[PET-OMat-S (machine-learned potential)] tin carbide Sn7C3 (Imm2, no. 44): E_f = 0.63 eV per atom
[r²SCAN+D3(BJ)] hafnium zirconium bromide HfZrBr8 (P2, no. 3): atomic volume = 32.5 A^3/atom
[PBEsol] K4H2ClBr (P2/m, no. 10), pressurized to 6 GPa: ε(0) = 4.9
[MACE-MPA-0 (machine-learned potential)] PtPbPO6 (P312, no. 149), with the lattice vectors of PtPbAsO6: lowest ω_opt(Γ) (< 0 if imaginary) = 49.58 1/cm
[PBEsol] W-Ga compound WGa2 (R-3m, no. 166): lowest ω_opt(Γ) (< 0 if imaginary) = 99.54 1/cm
[DD-RSH-CAM] magnesium scandium indium sulfide MgScInS4 (Imma, no. 74): computed band gap Eg = 2.13 eV
[HSE06] palladium silver nitride PdAgN2 (R-3m, no. 166): E_f = 1.26 eV per atom
[HSEsol] ZrSi4C5 (I-4, no. 82): computed Eg (direct) = 2.721 eV, directionally averaged hole effective mass (harmonic mean) = 1.221 m0
[DSH] calcium aluminum oxide CaAl2O4 (P21/m, no. 11), (001)-plane biaxial strain: +0.8%: computed Eg (direct) = 8.751 eV
[CHGNet 0.3.0 (machine-learned potential)] Ti3Co2Ir3 (P-62m), -3.6% uniaxial strain along [0001]: lowest ω_opt(Γ) (< 0 if imaginary) = 56.39 1/cm
[r2SCAN] Ta-W compound Ta4W (R-3m, no. 166), -4.5% [11-20] uniaxial strain, lateral dimensions fixed: lowest ω_opt(Γ) (< 0 if imaginary) = 136.6 1/cm
[PBEsol+DMFT] V-Ru-Pt-Au compound VRuPtAu (Pmmm, no. 47), +3% biaxial strain in (100), no Poisson relaxation: largest long-lived d-shell local moment in the paramagnetic state = 0.824 μ_B, largest instantaneous d-shell magnetic moment = 2.052 μ_B, effective mass enhancement = 1.591
[PBEsol] Ta-Pd compound TaPd2 (I4/mmm, no. 139): D(E) averaged from about 0.2 eV below to about 0.2 eV above EF = 0.519 states/eV per atom, average vF = 3.996 10⁵ m/s
[HSE06] GeTe2 (P-3m1, no. 164), with the lattice vectors of SiTe2: computed band gap Eg = 0.00 eV; vs experiment: GeTe2 (cubic): optical gap 0.7 eV (film, annealed at 200 °C, crystallised, some Te-Te bonds, Tauc plot)
[optB88-vdW] sodium lithium antimonide Na2LiSb (F-43m, no. 216): average electron effective mass = 0.27 m0
[r²SCAN+D3(BJ)-ATM+SOC] Zr2MoAu (Fm-3m), +2% biaxial strain in the (001) plane: D(E) averaged from about 0.2 eV below to about 0.2 eV above EF = 0.796 states/eV per atom, average vF = 3.845 10⁵ m/s, ΔE vs. the undeformed cell = 8.794 meV atom⁻¹, average in-plane stress (tensile positive) = 3.882 GPa
[r²SCAN+D3(BJ)] HfSe2Cl2 (P-1): crystallographic density Dx = 5.370 g cm⁻³, mean distance to the closest neighbouring atom = 2.454 Å, a = 6.425 Å, unit-cell parameter b = 6.851 Å, c = 7.158 Å, average nearest-neighbor distance at the 8-coordinate Hf site = 2.665 Å
[PET-MAD-S 1.6 (machine-learned potential)] indium cadmium gallium fluoride InCdGaF6 (P312, no. 149): elastic stiffness constant C44 = 8.79 GPa, Poisson's ratio νH in the Hill approximation = 0.386, longitudinal sound velocity vl (polycrystalline) = 3.299 km/s, transverse sound velocity vt of the polycrystalline aggregate = 1.423 km/s, elastic Debye temperature θD = 185.5 K
[rVV10] tungsten tin sulfide WSnS4 (P-6m2, no. 187) (remark: without LO-TO splitting): highest optical phonon frequency at Γ = 387 1/cm
[SOGGA] Pd-Ga compound Pd7Ga (Fm-3m, no. 225) (remark: without LO-TO splitting): highest optical phonon frequency at Γ = 255 1/cm
[HSE06] lithium silver gallium oxide Li2AgGa3O6 (C2/m, no. 12): atomic volume = 11.2 A^3/atom
[HSE06] Ca-Ag-Cd compound Ca2AgCd (P4/mmm, no. 123): lowest ω_opt(Γ) (< 0 if imaginary) = 32.26 1/cm
[HSE06] Hf-Rh-Cu-Al compound HfRhCuAl (F-43m, no. 216) (remark: without LO-TO splitting): highest optical phonon frequency at Γ = 254 1/cm
[r2SCAN] calcium thallium telluride CaTl2Te4 (Cccm, no. 66), with the lattice vectors of CaIn2Te4: mean distance to the closest neighbouring atom = 2.933 Å, average nearest-neighbor distance at the 4-coordinate Tl site = 2.912 Å
[MACE-MPA-0 (machine-learned potential)] GaPO4 (I-4, no. 82): atomic volume = 16.0 A^3/atom; vs experiment: GaPO4 (P3121): volume 12.60 Å³/atom (173 K, diffraction)
[PET-OMAD-S (machine-learned potential)] InGaAl3N5 (R3m): lowest ω_opt(Γ) (< 0 if imaginary) = 75.12 1/cm, orientation-averaged phonon thermal conductivity at 300 K = 77.10 W/(m K), κL perpendicular to c at 300 K = 100.7 W/(m K), orientation-averaged phonon thermal conductivity at 300 K for isotopically pure material = 79.10 W/(m K)
[EAM (force field)] TiNi5 (Cmmm): VRH shear modulus G = 69.44 GPa, Young's modulus (Voigt–Reuss–Hill average) = 181.8 GPa, Poisson's ratio νH in the Hill approximation = 0.309, longitudinal sound velocity vl (polycrystalline) = 5.582 km/s, transverse sound velocity vt of the polycrystalline aggregate = 2.936 km/s, elastic Debye temperature θD = 430.2 K
[PET-OMat-S (machine-learned potential)] Cu4SnPbS6 (Cm): bulk modulus K = 61 GPa
[HSE06] Y4TeSe3F4 (Cm) (remark: doubtful: it includes the strain energy of another functional's geometry): energy of mixing ΔE_mix (reference states: YSeF and YTeF, both in space group R-3m) = 7.062 meV atom⁻¹
[HSE06] iron gold fluoride FeAuF6 (R-3, no. 148), (10-10)-plane biaxial strain: -1.6%: atomic volume = 14.2 A^3/atom
[r2SCAN] Hf-Sn compound Hf3Sn (Pm-3n, no. 223) (remark: without LO-TO splitting): highest optical phonon frequency at Γ = 211 1/cm
[PBEsol] Ti-Nb-Ni-Ru compound Ti2Nb4Ni5Ru (I4mm, no. 107): bulk modulus K = 205 GPa